[r2SCAN] HfV2AlIn3 in Fmm2: volume = 18 Å³ per atom
[SevenNet-l3i5 (machine-learned potential)] CrNb5 in Cmmm, #65, -1.2% biaxial strain in the (010) plane: volume = 17 Å³ per atom
[r2SCAN+D3(BJ)] Sc2SeSCl2 in Pmm2: volume = 24 Å³ per atom
[PBEsol] α-WP2, -1.5% uniaxial strain along [100]: volume = 14 Å³ per atom [experiment: unstrained WP2 (C2/m): volume = 14.60 Å³/atom (diffraction)]
[r2SCAN+D3(BJ)] B3 BeSe: volume = 17 Å³ per atom
[HSE06] WPtCaO6 in P312, #149: volume = 13 Å³ per atom
[GAM] AlSc2N3 in I4/mmm, #139, at 3 GPa: volume = 11 Å³ per atom
[optPBE-vdW] CuSrO2 in Cmcm, #63, -3% biaxial strain in the (010) plane: volume = 14 Å³ per atom
[PBEsol] AlScN2 in P3m1, #156, -2.25% uniaxial strain along [11-20]: volume = 12 Å³ per atom
[HSE06] Sr2CAs2ClBr in Cm, -1.5% uniaxial strain along [010]: volume = 30 Å³ per atom
[r2SCAN] Pb2TlRbCl6 in R3, #146: volume = 34 Å³ per atom
[r2SCAN] Al4AsSb3 in P3m1, #156, +1.5% uniaxial strain along [0001]: volume = 28 Å³ per atom
[HSE06] Ga3AlSb4 in Amm2: volume = 29 Å³ per atom
[LDA] InSb, -2% uniaxial strain along [110]: volume = 33 Å³ per atom [experiment: unstrained InSb (F-43m): volume = 33.85 Å³/atom (diffraction)]
[rigid-ion Morse (force field)] B1 ZnO, -0.75% uniaxial strain along [001]: volume = 9 Å³ per atom [experiment: unstrained ZnO (P63mc): volume = 11.90 Å³/atom (293 K, diffraction)]
[r2SCAN+SOC] V4Ta2N3 in C2/m, #12: volume = 11 Å³ per atom